Q: What does r2SCAN+U+rVV10 give for Br6CsV2 (space group C2/m)?
A: The V 3d contribution to N(EF) in states per eV per V atom is 1.50 and the Br 4p contribution to N(EF) in states per eV per Br atom is 0.11.

Q: What does r2SCAN give for ZnPu2F8 (space group C2/m)?
A: The electron DOS effective mass is 27 m_e, the effective density of states in the conduction band at room temperature is 3.5e+21 cm^-3, the energy of the next same-spin conduction band above the lowest conduction band is 0.03 eV, the DOS effective mass m*_DOS (holes) is 31 m_e, the VB effective density of states at room temperature is 4.2e+21 cm^-3 and the splitting between the top valence band and the next same-spin band is 0.26 eV.

Task: estimate the r2SCAN+rVV10 result for Ba2Bi4PdPt3 (space group P-4m2).
Answer: resistivity–mean free path product along the worst axis 67.2 ×10⁻¹⁶ Ω m²

Task: estimate the r2SCAN+U+rVV10 result for F5Mn (space group P2_1).
Answer: electron effective mass along [010] 3.8 m_e and me*[100] 6.4 m_e

Q: What does r2SCAN+rVV10 give for MnNa3Te6Ti2 (space group C2/m)?
A: The V/N is 26.8 A^3/atom.

Q: What does r2SCAN give for CsO6Se2Tl3 (space group P-3)?
A: The conduction-band effective mass parallel to the ab plane is 1.5 m_e and the electron effective mass along the c axis is 1.2 m_e.

Task: estimate the r2SCAN+U+rVV10 result for F6FeSn2 (space group P-1).
Answer: effective electron mass at 20° to the b* axis 0.82 m_e, electron effective mass at 13° from the normal to the bc plane 0.95 m_e and electron effective mass me* at 15° from c 1.9 m_e

Task: estimate the r2SCAN result for F6PdRb2 (space group Fm-3m).
Answer: electron DOS effective mass 6.0 m_e, effective density of states in the conduction band at room temperature 3.6e+20 cm^-3, energy separation to the next conduction band 0.19 eV, mh* 18 m_e, DOS effective mass m*_DOS (holes) 36 m_e and VB effective density of states at room temperature 5.5e+21 cm^-3

Task: estimate the r2SCAN result for LaN3W (space group C2/c).
Answer: electron effective mass 2.40 m_e

Task: estimate the r2SCAN+rVV10 result for USn2F8 (space group C2/m).
Answer: occupation n_5p per Sn atom 0.7, normalized first moment of the occupied Sn 5p projected density of states about the VBM -5.67 eV, occupation n_2p per F atom 5.5 and normalized first moment of the occupied F 2p projected density of states about the VBM -5.43 eV

Q: What does r2SCAN give for AuCu4Zn5 (space group P4/mmm)?
A: The occupation n_3d per Cu atom is 9.8, the band center ε_3d − EF of occupied Cu states is -3.41 eV, the occupation n_5d per Au atom is 9.8, the band center ε_5d − EF of occupied Au states is -5.19 eV, the occupation n_3d per Zn atom is 10 and the band center ε_3d − EF of occupied Zn states is -7.78 eV.

Task: estimate the r2SCAN+rVV10 result for PdTeY2 (space group Cmcm).
Answer: distance between the nearest yttrium and palladium atoms 2.84 Å and distance between the nearest yttrium and tellurium atoms 3.09 Å

Q: What does r2SCAN give for Au2Ca3In3 (space group P-62m)?
A: The Fermi-level density of states g(EF) in the presence of SOC is 0.41 per eV per atom.

Task: estimate the r2SCAN result for Ge4Ir6La (space group P-6m2) (remark: metallic, and in good metals electrons carry most of the heat).
Answer: Pugh's ratio B/G 2.34, longitudinal speed of sound 4.88 km s⁻¹, transverse acoustic velocity 2.54 km s⁻¹, vm 2.85 km s⁻¹, Debye temperature TD 336 K and κ_min 0.87 W/mK

Q: What does HSE06 give for CdCl8Hg3 (space group R-3m)?
A: The theoretical smallest direct gap is 3.41 eV, the theoretical band gap in the presence of spin-orbit coupling is 3.38 eV and the theoretical min. direct gap (incl. SOC) is 3.38 eV.

Q: What does r2SCAN give for the 99Ru Mössbauer spectrum of GePRu2Sr (space group I4mm)?
A: The isomeric shift of ruthenium referred to Ru metal is -0.46 mm/s, the eQV_zz(Ru) is 0.40 mm/s, the electric field gradient Vzz at Ru is 5.13 ×10²¹ V/m² and the (Vxx − Vyy)/Vzz at the Ru site is 0.21.

Q: What does r2SCAN give for the 119Sn Mössbauer spectrum of SnTiZr2 (space group P4/mmm)?
A: The chemical isomer shift of tin relative to SnO2 or CaSnO3 is 1.50 mm/s, the nuclear quadrupole splitting of Sn is 0.18 mm/s, the electric field gradient Vzz at Sn is -2.15 ×10²¹ V/m² and the (Vxx − Vyy)/Vzz at the Sn site is 0.00.

Q: What does r2SCAN give for Sr2Pd6Sb (space group C2/m)?
A: The Im ε_inter at ħω = 0.5 eV is 59, the Im ε_inter at ħω = 0.75 eV is 35, the Im ε_inter at ħω = 1 eV is 29, the Im ε_inter at ħω = 1.25 eV is 24, the Im ε_inter at ħω = 1.5 eV is 19 and the Im ε_inter at ħω = 2 eV is 14.

Task: estimate the r2SCAN+U result for LiMn4O8 (space group P212121).
Answer: energy above the hull (EAH) 34 meV/atom and mass density 4.31 g/cm3

Task: estimate the r2SCAN result for LaCuON (space group P4/nmm).
Answer: Drude plasma energy ħΩ_p 1.75 eV, rms Fermi velocity ⟨v_F²⟩^(1/2) 3.74 ×10⁵ m/s, ρλ 62.2 ×10⁻¹⁶ Ω m², min. plasma freq. 0.23 eV, plasma frequency along the direction where it is highest 2.13 eV and ρλ product along the best axis 41.7 ×10⁻¹⁶ Ω m²

Task: estimate the r2SCAN+U+rVV10 result for Cl2Co5O12Te4 (space group C2/c).
Answer: theoretical smallest direct gap 3.20 eV and theoretical band gap in the presence of spin-orbit coupling 3.19 eV

Task: estimate the r2SCAN+rVV10 result for C4H6CuO5 (space group Pmn21).
Answer: magnetic moment at the Cu site 0.69 μB

Q: What does HSE06 give for IrMgNbZn (space group F-43m)?
A: The theoretical energy band gap is 1.29 eV.

Q: What does r2SCAN+rVV10 give for C20H14ClNO4 (space group P-1)?
A: The E(VB) − E(VB−1) is 0.16 eV.

Q: What does r2SCAN shifted to the HSE06 gap give for TlBaScF6 (space group P312)?
A: The long-wavelength index of refraction is 1.58, the high-frequency relative permittivity is 2.48, the refractive index at 589 nm is 1.60, the static electronic birefringence is 0.019, the birefringence (λ = 589 nm) is 0.018 and the Abbe value is 43.

Task: estimate the r2SCAN+rVV10 result for S6Sc2TeTl2 (space group C2/m).
Answer: hole band mass in a direction inclined at 4° to [001] 0.40 m_e, effective mass of holes in the b direction 1.7 m_e and effective mass of holes at 4° to the bc-plane normal 1.8 m_e

Q: What does r2SCAN + SOC give for CuFe4Nb (space group F-43m)?
A: The Nb orbital moment for magnetization along the a axis is -0.026 μB, the Fe orbital moment for magnetization along the a axis is 0.041 μB and the Cu orbital moment for magnetization along the a axis is -0.003 μB.

Q: What does r2SCAN shifted to the HSE06 gap give for K2Cd(SeO3)2 (space group R-3m)?
A: The n⊥c (λ = 589 nm) is 1.85 and the real part of the refractive index for E ∥ c at 589 nm is 1.70.

Q: What does r2SCAN+rVV10 shifted to the HSE06 gap give for TlBi2Cl7 (space group P-1)?
A: The direct absorption onset at α = 1 μm⁻¹ is 4.36 eV, the theoretical absorption onset energy minus bandgap is 0.25 eV, the direct absorption onset at α = 10 μm⁻¹ is 4.57 eV, the linear absorption coefficient (direct transitions, 589 nm) is 0.00 per μm and the ideal PCE at 0.5 μm absorber thickness (direct transitions only) is 0.0 %.

Q: What does r2SCAN+U give for Cl4F2K2U (space group P-1)?
A: The U-site μ_spin magnitude (incl. SOC) is 1.50 μB and the net spin magnetisation including spin-orbit coupling is 1.90 μB per formula unit.

Task: estimate the r2SCAN result for Al3Fe2Rh (space group P4/mmm).
Answer: average volume of iron atoms by Bader partitioning 17.6 Å^3, average volume of rhodium atoms by Bader partitioning 21.7 Å^3 and average volume of aluminum atoms by Bader partitioning 6.7 Å^3

Q: What does r2SCAN give for PtSnSr (space group Pnma)?
A: The V/N is 24.4 A^3/atom.
Experiment gives it a volume of 23.97 Å³/atom (diffraction).